Computed values

RbPSe6 (space group Pca21) | DFT-PBE | ΔHf: -0.35 eV/atom
alpha-CuN3 | r2SCAN+rVV10 | volume: 11.4 A^3/atom
B2 IrAl (space group Pm-3m) | vdW-DF3-opt2 | ΔHf: -0.93 eV/atom [experimental value: formation enthalpy = -185 kJ/mol, or -0.961 eV per atom (give or take 0.018, by direct synthesis calorimetry)]
MnP-type NiSi (space group Pnma) | PBE0 | bulk modulus: 187 GPa [experimental value: bulk modulus = 165 GPa (powder, 300 K, synchrotron X-ray diffraction in a diamond anvil cell)]
rhombohedral BiI3 | DFT-HSE06 | ΔHf: -0.52 eV/atom [experimental value: formation enthalpy = -150.6 kJ/mol (298 K)]
zinc-blende ZnTe | MS2 | C33: 71.5 GPa | C44: 34.2 GPa | C66: 34.2 GPa [experimental value: C44 = 31.15 GPa (cubic, single crystal, 298 K)]
AlN (space group F-43m) | r2SCAN+D4 | lattice parameter along the a axis: 4.358 Å [experimental value: a = 4.38 Å (zincblende, 298 K)]
Li2MoO3(TeO3) (space group P21/c, no. 14) | HSEsol | calculated band gap Eg: 4.22 eV
RbInS2 (space group C2/c, no. 15) | DFT-PBE | volume: 31.2 A^3/atom [experimental value: volume = 29.33 Å³/atom (diffraction)]
Na2Ti6O13 (space group C2/m, no. 12), based on the r2SCAN crystal structure | HISS | calculated band gap Eg: 5.41 eV [experimental value: band gap = 3.5 eV (powder)]
SrMgSnSe4 (space group Fdd2, no. 43) | HSE06+D3 | volume: 27.3 A^3/atom [experimental value: volume = 28.47 Å³/atom (293 K, diffraction)]
PdTe2 (space group P-3m1, no. 164) | r2SCAN0 | ΔHf: -0.36 eV/atom [experimental value: formation enthalpy = -75.75 kJ/mol (298.15 K, solution calorimetry)]